Q: What does LDA give for tetragonal Mn₅CdS (space group P4/mmm) (fixed Mn₅CdSe cell)?
A: The density of states N(E) averaged over approximately E_F ± 0.4 eV is 0.843 states/eV per atom and the largest atomic spin magnetic moment is 3.866 μB.

Task: estimate the PBEsol result for a freestanding sheet of Hf₂TeSeS₂ (in-plane ε_xx = ε_yy = +1%).
Answer: orientationally averaged effective hole mass (harmonic average) 0.200 m_e, elastic strain energy 1.730 meV per atom and avg. in-plane σ_2D (tension > 0) 0.814 N/m

Task: estimate the PBE result for PbSnSSe (space group Pmm2).
Answer: E_form -0.5 eV per atom

Task: estimate the rev-vdW-DF2 result for monoclinic MoW₃S₆Se₂ (space group Cm) (-0.8% uniaxial deformation along [001]) (remark: doubtful).
Answer: m_e* 0.52 m_e

Task: estimate the PBEsol result for Si7C4Ge3 (space group Imm2) (-3% biaxial strain in the (001) plane).
Answer: longest center-to-vertex distance in the Ge coordination polyhedron 2.335 Å and lattice strain Δd/d_0 of the (001) planes 2.300 %

Q: What does PET-OMAD-S (machine-learned potential) give for tetragonal NbN (space group I4₁md)?
A: The elastic modulus C44 is 167.9 GPa, the ν (Hill average) is 0.241, the speed of sound (longitudinal, polycrystalline) is 8.057 km s⁻¹, the polycrystalline shear wave velocity is 4.706 km s⁻¹ and the Debye temperature (elastic) is 705.6 K.
In the lab, NbN (hexagonal epsilon-NbN, P63/mmc) shows a Poisson's ratio of 0.272 (ceramic, 300 K, ultrasonic interferometry), a longitudinal speed of sound of 8.77 km/s (ceramic, 300 K, ultrasonic interferometry) and a transverse speed of sound of 4.91 km/s (ceramic, 300 K, ultrasonic interferometry). In the lab, NbN (phase not stated) shows a Debye temperature of 309 K.

Q: What does LDA give for trigonal InGaAs₂ (space group P3m1) (remark: without LO-TO splitting)?
A: The highest Γ-point phonon frequency is 252 cm^-1.

Q: What does PBE give for pyrite-type FeTe₂ (remark: doubtful: the average over energy may be far from the value at the Fermi level itself, and can even change the other way)?
A: The density of states N(E) averaged over approximately E_F ± 0.4 eV is 0.337 states/eV per atom.

Q: What does PBEsol give for B2 NiSi (space group Pm-3m) (remark: doubtful: it includes the strain energy of another functional's geometry)?
A: The total energy with respect to the Pnma structure is 212.2 meV per atom.

Task: estimate the SevenNet-0 (machine-learned potential) result for monoclinic SnMgSi₂O₆ (space group C2/c).
Answer: volume per atom 14 A^3/atom

Q: What does r2SCAN give for Ta2O5 (space group Cmmm)?
A: The calculated bandgap is 2.6 eV.
When Ta2O5 (Amm2) is measured, the band gap is 4.0 eV (powder, diffuse reflectance).

Task: estimate the PET-OMat-S (machine-learned potential) result for FeCo2Ni (space group P-6m2) (remark: without LO-TO splitting).
Answer: highest Γ-point phonon frequency 274 cm^-1

Task: estimate the PET-MAD-S 1.6 (machine-learned potential) result for hexagonal TaNbAl₆ (space group P6̄m2).
Answer: E_form -0.2 eV per atom

Q: What does PBE give for anatase HfO₂?
A: The total energy with respect to the P21/c structure is 1.02 meV per atom.

Task: estimate the HSE06@PBE result for orthorhombic BeBr₂ (space group Ibam).
Answer: calculated bandgap 6.5 eV

Q: What does PET-OMAD-S+D3(BJ) (machine-learned potential) give for Sc3Ga2N5 (space group C2/m)?
A: The shear modulus (VRH average) is 139.4 GPa and the Hill-averaged Young's modulus is 345.1 GPa.

Task: estimate the PBEsol result for tetragonal Cs₂HgF₄ (space group I4/mmm).
Answer: elastic modulus C33 63.37 GPa, elastic modulus C44 7.53 GPa, ν (Hill average) 0.356, speed of sound (longitudinal, polycrystalline) 2.875 km s⁻¹, polycrystalline shear wave velocity 1.359 km s⁻¹ and Debye temperature (elastic) 162.2 K

Task: estimate the PBE result for rhombohedral Cd₂SnGeO₆ (space group R3) (at p = 16 GPa).
Answer: calculated min. direct gap 1.357 eV

Q: What does LAK give for tetragonal TiMoN (space group I4̄m2) (+1.6% biaxial (001) strain at constant perpendicular cell length)?
A: The calculated bandgap is 0.0 eV.

Q: What does LDA give for tetragonal CsMn₂P₂ (space group I4/mmm) (without spin polarization)?
A: The density of states N(E) averaged over approximately E_F ± 0.4 eV is 1.363 states/eV per atom.

Task: estimate the r2SCAN result for Nb4CN3 (space group P3m1) (P3m1 order with 12% unlike pairs).
Answer: density ρ 7.987 g cm⁻³, average nearest-neighbour interatomic distance 2.195 Å, a-axis lattice constant 3.117 Å and c-axis length 21.04 Å

Q: What does PBEsol give for rhombohedral Pd₃Au₃Sn₂ (space group R3̄m)?
A: The calculated bandgap is 0.0 eV.

Q: What does PBE give for cubic ScGe₂TaO₆ (space group Fm3̄m) (at p = 3 GPa) (remark: doubtful)?
A: The orientationally averaged effective hole mass (harmonic average) is 1.629 m_e.

Task: estimate the r2SCAN result for a sheet of SnMgO2 (remark: doubtful).
Answer: ionization potential 5.8 eV